Simulation summary

- monoclinic TaNbPdS6 (space group #8): DFT-LDA mean density of states in a window of roughly ±0.2 eV centred on EF 0.166 states/eV per atom
- hexagonal ordered BaZnGe0.5Sn0.5 (space group #187), +3% uniaxial strain along [0001]: r2SCAN meta-GGA V/N 30.3 Å3/atom
- tetragonal Mg2SiTe4 (space group #121): HSE06 hybrid DFT c33 29.10 GPa, c44 16.68 GPa, νH 0.310, aggregate compressional wave velocity VP 3.076 km s⁻¹, transverse sound velocity vt of the polycrystalline aggregate 1.615 km s⁻¹, Debye temperature from elastic constants 165.0 K
- cubic platinous sulfide (space group #216): GFN1-xTB (tight binding) V/N 21.6 Å3/atom; vs experiment: PtS (P42/mmc): volume 18.36 Å³/atom (diffraction)
- Hf4TeSe3 (space group C2), +1.6% biaxial strain in the (010) plane, other dimensions held: r2SCAN meta-GGA elastic strain energy 9.929 meV/atom, average in-plane stress (σxx + σyy)/2 (tensile > 0) 4.717 GPa
- triclinic C14H14Cl2HgN2O (space group #2), at 3 GPa: rVV10 V/N 9.4 Å3/atom; vs experiment: C14H14Cl2HgN2O (P-1) at ambient pressure: volume 11.55 Å³/atom (293 K, diffraction)
- rhombohedral Ti2VNi3 (space group #166): PET-OMat-S (machine-learned potential) arithmetic mean of the Voigt and Reuss shear moduli 72.55 GPa, VRH Young's modulus 189.7 GPa, c11 280.0 GPa, c12 91.23 GPa, c13 114.7 GPa, c33 274.0 GPa
- α-dibismuth triselenide, +1% uniaxial strain along [11-20]: B3PW91 theoretical bandgap 1.26 eV; vs experiment: unstrained Bi2Se3 (tetradymite, R-3m): band gap 0.27 eV (298 K)
- orthorhombic Bi2PbO5 (space group #36): MACE-MPA-0 (machine-learned potential) formation energy -1.22 eV per atom
- rhombohedral CdSc4Ir2 (space group #166): MACE-MPA-0 (machine-learned potential) arithmetic mean of the Voigt and Reuss shear moduli 30.17 GPa, VRH Young's modulus 82.28 GPa, c11 142.5 GPa, c12 93.01 GPa, c13 76.18 GPa, c33 132.7 GPa
- orthorhombic La6GePb2 (space group #38): r2SCAN meta-GGA mean density of states in a window of roughly ±0.2 eV centred on EF 0.799 states/eV per atom
- monoclinic LaAlHfO5 (space group #15): r2SCAN meta-GGA formation energy -3.60 eV per atom
- ZnSb2O6 (space group P-31m): PET-OMat-S (machine-learned potential) (remark: without LO-TO splitting) ω_max(Γ) 623 cm⁻¹
- cubic Cu3SbS4 (space group #215), P-42m order: r2SCAN meta-GGA (remark: doubtful: a label or description may not fit the structure that was computed) crystallographic density Dx 4.718 g cm⁻³, mean nearest-neighbor separation 2.308 Å; vs experiment: Cu3SbS4 (famatinite, I-42m): density 4.687 g/cm³ (299 K, X-ray density)
- tetragonal ditantalum pentoxide (space group #139): vdW-DF3-opt2 theoretical Eg^dir 1.920 eV; vs experiment: Ta2O5 (Amm2): band gap 4.0 eV (powder, diffuse reflectance)
- trigonal Ba2PbTe3 (space group #164): PBE0-1/3 theoretical bandgap 3.32 eV
- tetragonal LiAgIn2Se4 (space group #82), -1% biaxial strain in the (100) plane: r2SCAN meta-GGA average electron effective mass 0.16 m0
- RhNi4 (space group I4/mmm): SevenNet-l3i5 (machine-learned potential) minimum optical phonon frequency ω_min at the Γ point (imaginary modes negative) 97.00 cm⁻¹
- LaRu3B2 (space group P6/mmm): DFT (PBEsol) (remark: without LO-TO splitting) ω_max(Γ) 602 cm⁻¹
- tetragonal Mg5Zr3 (space group #139): r2SCAN meta-GGA V/N 22.1 Å3/atom
- Hf5ZrGa2O2 (space group Amm2): DFT (PBEsol) formation energy -1.35 eV per atom
- tetragonal UCo2Ge2 (space group #139), +2.4% biaxial strain in the (001) plane, other dimensions held: HSE06 hybrid DFT theoretical bandgap 0.00 eV; vs experiment: unstrained UCo2Ge2 (LT, ThCr2Si2 type, I4/mmm): band gap 0 eV (a metal, no gap)
- C4H4As8 (space group P21/c): SevenNet-l3i5+D3(BJ) (machine-learned potential) (remark: doubtful: it relaxed to a cell whose proportions differ from the given one's by over 8%) arithmetic mean of the Voigt and Reuss shear moduli 8.95 GPa, VRH Young's modulus 23.98 GPa, νH 0.339
- NbPtCu4 (space group F-43m), +2.4% biaxial strain in the (001) plane: r2SCAN meta-GGA mean density of states in a window of roughly ±0.2 eV centred on EF 0.574 states/eV per atom, elastic strain energy 14.38 meV/atom, average in-plane stress (σxx + σyy)/2 (tensile > 0) 7.387 GPa
- rhombohedral WFeCo4Al2 (space group #166): DFT (PBEsol) spin polarization ratio near the Fermi energy -24.43 %, largest atomic spin magnetic moment 2.781 Bohr magnetons
- KBaAs (space group F-43m): DFT-LDA average electron effective mass 0.23 m0
- orthorhombic Zr4TiAl3 (space group #69): r2SCAN meta-GGA mean density of states in a window of roughly ±0.2 eV centred on EF 0.649 states/eV per atom, spin polarization ratio near the Fermi energy -13.68 %, largest atomic spin magnetic moment 1.190 Bohr magnetons
- monoclinic V2GaO6 (space group #12): optB88-vdW mean density of states in a window of roughly ±0.2 eV centred on EF 0.405 states/eV per atom, spin polarization ratio near the Fermi energy 91.48 %, largest atomic spin magnetic moment 0.489 Bohr magnetons
- SrMgO4 (space group C2), +1% biaxial strain in the (100) plane: r2SCAN meta-GGA absorption edge at α = 10 μm⁻¹ 4.039 eV, reflectance at 589 nm 8.768 %, 589 nm refractive index 1.841, Im(ñ) at 589 nm 0.000, 193 nm refractive index 1.995, Im(ñ) at 193 nm 0.141
- rhombohedral cadmium monosulfide (space group #160), -1.5% uniaxial strain along [1-100]: DFT-LDA hole eff. mass (directional harmonic avg.) 0.322 m0, elastic strain energy 0.817 meV/atom, σ_uniaxial (tensile > 0) -0.722 GPa; vs experiment: unstrained CdS (P63mc): hole mass 0.8 m_e (300 K)
- rhombohedral Sc2InS (space group #160), +1.12% shear strain between [0001] and [1-100]: MACE-MPA-0 (machine-learned potential) elastic strain energy 0.380 meV/atom, shear stress component 0.515 GPa
- Ba2TiRuO6 (space group P4/mmm): DFT (PBEsol) c33 329.1 GPa, c44 109.0 GPa, νH 0.267, aggregate compressional wave velocity VP 6.826 km s⁻¹, transverse sound velocity vt of the polycrystalline aggregate 3.848 km s⁻¹, Debye temperature from elastic constants 549.8 K